{"compound": "SrAgPaS4", "space_group": "Imma, #74", "method": "r2SCAN+rVV10", "calculated lowest direct bandgap including spin-orbit interaction [eV]": 0.74}
{"compound": "CrTe2I", "space_group": "C2/m, #12", "method": "r2SCAN+rVV10", "I 5p electron count per atom (filled states)": 5.3, "mean energy of the filled iodine 5p states measured from the valence band edge [eV]": -3.13}
{"compound": "SrAuScSe3", "space_group": "Cmcm, #63", "method": "r2SCAN shifted to the HSE06 gap", "n∞": 2.84, "high-frequency relative permittivity": 8.05, "real refractive index (589 nm)": 3.23, "optical anisotropy Δn in the long-wavelength limit": 0.186, "birefringence (λ = 589 nm)": 0.271, "optical absorption edge at 1 μm⁻¹ (direct transitions only) [eV]": 1.88}
{"compound": "Ba2In3Ge", "space_group": "Cm", "method": "r2SCAN", "ρλ along the worst axis [×10⁻¹⁶ Ω m²]": 57.1}
{"compound": "LaGaAl3", "space_group": "I4mm, #107", "method": "r2SCAN", "cell volume per atom [Å³ per atom]": 20.7}
{"compound": "LaScP", "space_group": "I4/mmm, #139", "method": "r2SCAN", "logarithmic volume derivative of the magnetic moment": 1.41, "B [GPa]": 70.4}
{"compound": "K3Be2PaO6", "space_group": "P-3m1, #164", "method": "r2SCAN", "K 3p electron count per atom (filled states)": 5.9, "mean energy of the filled potassium 3p states measured from the valence band edge [eV]": -12.47, "Pa 6d electron count per atom (filled states)": 1.7, "mean energy of the filled protactinium 6d states measured from the valence band edge [eV]": -2.86, "Pa 5f electron count per atom (filled states)": 1.5, "mean energy of the filled protactinium 5f states measured from the valence band edge [eV]": -1.73}
{"compound": "BaCo3(P2O7)2", "space_group": "P21/c, #14", "method": "r2SCAN+U", "TN [K]": 10, "magnetic transition temperature from mean-field theory (MFT) [K]": 15, "asymptotic Curie temperature [K]": -3.0, "magnon bandwidth W [meV]": 3.8, "maximum spin wave speed c_max [km/s]": 0.94, "minimum spin-wave velocity [km/s]": 0.55}
{"compound": "SrAu5In", "space_group": "I-4m2, #119", "method": "r2SCAN", "bulk modulus [GPa]": 98}
{"compound": "LaPd2In", "space_group": "Pmma, #51", "method": "r2SCAN", "Vzz at the La nucleus [×10²¹ V/m²]": 3.32, "asymmetry parameter η of the La EFG tensor": 0.03, "La quadrupolar coupling constant CQ (absolute value) [MHz]": 16.5, "highest NQR transition frequency for La [MHz]": 3.54, "Vzz at the In nucleus [×10²¹ V/m²]": 10.4, "asymmetry parameter η of the In EFG tensor": 0.57}
{"compound": "Ba2Sr2Sb3", "space_group": "C2/m, #12", "method": "r2SCAN+SOC", "r2SCAN Eg w/ SOC [eV]": 0.87}
{"compound": "ZrCuGaGe", "space_group": "P4/nmm, #129", "method": "r2SCAN", "spectral reflectance R(λ) at 450 nm [%]": 48, "spectral reflectance R(λ) at 550 nm [%]": 44, "spectral reflectance R(λ) at 633 nm [%]": 47, "spectral reflectance R(λ) at 650 nm [%]": 48}
{"compound": "RbHgIF2", "space_group": "P21/m, #11", "method": "r2SCAN+rVV10", "E(VB) − E(VB−1) [eV]": 0.00}
{"compound": "AuAlTe2", "space_group": "P-1", "method": "r2SCAN+rVV10", "Au 5d electron count per atom (filled states)": 9.7, "mean energy of the filled gold 5d states measured from the valence band edge [eV]": -4.21, "Al 3p electron count per atom (filled states)": 2.0, "Te 5s electron count per atom (filled states)": 1.8, "mean energy of the filled tellurium 5s states measured from the valence band edge [eV]": -10.95, "Te 5p electron count per atom (filled states)": 4.3}
{"compound": "CaAg2Ga2", "space_group": "I4/mmm, #139", "method": "r2SCAN", "imaginary part of the dielectric constant due to interband transitions at 3 eV": 5.9, "imaginary part of the dielectric constant due to interband transitions at 5 eV": 6.2}
{"compound": "PuIBrCl", "space_group": "Imm2", "method": "r2SCAN+rVV10", "mh* along b [m0]": 4.0, "hole mass along the a-axis [m0]": 27}
{"compound": "Ni12Ga3Sn", "space_group": "P4/mmm, #123", "method": "r2SCAN", "spontaneous magnetization [T]": 0.20, "spin polarisation at the Fermi level [%]": -62}
{"compound": "Sc8CP3Te3", "space_group": "R-3m", "method": "r2SCAN", "unscreened free-carrier plasma energy ħω_p [eV]": 2.70, "lowest bare plasma energy over all polarisations [eV]": 1.62, "lowest plasmon energy ħω_pl [eV]": 16.65, "percentage of solar radiation absorbed by an opaque slab [%]": 64, "daylight transmittance of a 10 nm film [%]": 51, "width of the energy range where the principal components of Re ε differ in sign [eV]": 0.00}
{"compound": "Sn4SeS3", "space_group": "Pm", "method": "HSE06", "calculated bandgap [eV]": 1.02, "lab value": "SnS0.75Se0.25 (alloy, orthorhombic, Pnma): smallest direct gap = 1.2 eV (film, UV-Vis transmission)"}
{"compound": "Mo4GaSnC2", "space_group": "P-6m2", "method": "r2SCAN", "Fermi-level density of states [per eV per atom]": 0.59}
{"compound": "MnPd4PtP", "space_group": "P4/mmm, #123", "method": "r2SCAN", "plasma frequency ωp [eV]": 4.54, "root mean square (RMS) electron velocity on the Fermi surface [×10⁵ m/s]": 6.71, "product of resistivity and mean free path [×10⁻¹⁶ Ω m²]": 16.9, "lowest plasma frequency ωp [eV]": 4.37, "maximum plasma frequency [eV]": 4.86, "ρ × λ (best axis) [×10⁻¹⁶ Ω m²]": 14.3}
{"compound": "MgInPuCl6", "space_group": "P-31c", "method": "r2SCAN+U", "In 5s electron count per atom (filled states)": 2.0, "mean energy of the filled indium 5s states measured from the valence band edge [eV]": -1.95, "In 5p electron count per atom (filled states)": 0.6, "Pu 6d electron count per atom (filled states)": 1.8, "Pu 5f electron count per atom (filled states)": 5.2, "mean energy of the filled plutonium 5f states measured from the valence band edge [eV]": -0.57}
{"compound": "Cu3ScSe3", "space_group": "R-3, #148", "method": "r2SCAN", "mh (∥ ab) [m0]": 0.45, "hole effective mass along the c axis [m0]": 0.79}
{"compound": "C18H9Cl3N6O3", "space_group": "P-1, #2", "method": "r2SCAN+rVV10", "E_above_hull [meV atom⁻¹]": 356, "cohesive energy per atom [eV/atom]": 5.22, "crystallographic density Dx [g/cc]": 1.67}
{"compound": "Tl2VCl5", "space_group": "P4/mmm, #123", "method": "r2SCAN+U+rVV10", "separation of the two highest valence bands in the VBM spin channel [eV]": 0.00}
{"compound": "HfRuIn5", "space_group": "P4/mmm, #123", "method": "r2SCAN", "mean Bader charge on hafnium atoms [e]": 1.22, "mean Bader charge on ruthenium atoms [e]": -0.87, "mean Bader charge on indium atoms [e]": -0.07}
{"compound": "Rb3NpCl7", "space_group": "Cm, #8", "method": "r2SCAN+rVV10 shifted to the HSE06 gap", "principal refractive index at 589 nm (12° from a)": 1.68, "589 nm refractive index for polarization 50° off the c-axis": 1.71, "refractive index for 589 nm light polarised parallel to the b-axis": 1.73}
{"compound": "Sr2AlSbTe5", "space_group": "Cmc21, #36", "method": "r2SCAN+rVV10", "cell volume per atom [Å³ per atom]": 33.0}
{"compound": "Hf4Ni3Ir", "space_group": "Pmm2, #25", "method": "r2SCAN", "L*": 78, "CIE 1976 a* coordinate": 1, "b* (CIELAB color)": 5, "chroma (C*ab)": 5}
{"compound": "Zr2AlN", "space_group": "R-3m, #166", "method": "r2SCAN", "unscreened free-carrier plasma energy ħω_p [eV]": 4.15, "lowest plasmon energy ħω_pl [eV]": 15.85, "percentage of solar radiation absorbed by an opaque slab [%]": 45, "daylight transmittance of a 10 nm film [%]": 20, "width of the energy range where the principal components of Re ε differ in sign [eV]": 0.00, "avg. Im ε_inter for λ from 800 to 2500 nm": 25}
{"compound": "NaCaBiF6", "space_group": "P3, #143", "method": "r2SCAN", "mh (∥ ab) [m0]": 1.7, "hole effective mass along the c axis [m0]": 2.1}
{"compound": "Sr(H2SO4)(HSO4)2", "space_group": "P-1, #2", "method": "r2SCAN+rVV10", "B/G ratio": 1.47, "compressional wave velocity [km/s]": 4.13, "vt [km/s]": 2.47, "vm [km/s]": 2.73, "Debye temperature [K]": 359, "κL,min [W/mK]": 0.98}